Computed values

r2SCAN meta-GGA run on K2MnS2 [No. 72] finished: volume = 27.3 Å³ per atom [experiment: volume 27.06 Å³/atom (diffraction)]
r2SCAN meta-GGA run on C2Si3 [No. 74], pressurized to 1.5 GPa finished: volume = 12.2 Å³ per atom
DFT (PBEsol) run on BaCaTiSe4 [P21/m] finished: volume = 28.0 Å³ per atom
r2SCAN+D3(BJ) run on HfTe2 [P63mc], -1.6% biaxial strain in the (0001) plane finished: volume = 30.5 Å³ per atom
rev-vdW-DF2 run on CuGeOS [No. 129] finished: volume = 17.9 Å³ per atom
HSE06 hybrid DFT run on Li2MgBr4 [No. 65], uniaxial strain ε = +0.8% along [010] finished: volume = 23.9 Å³ per atom
DFT (PBEsol) run on Fe7Ni3 [No. 12] finished: volume = 10.8 Å³ per atom
r2SCAN meta-GGA run on Pt6Cu3AlIn2 [No. 12] finished: volume = 14.9 Å³ per atom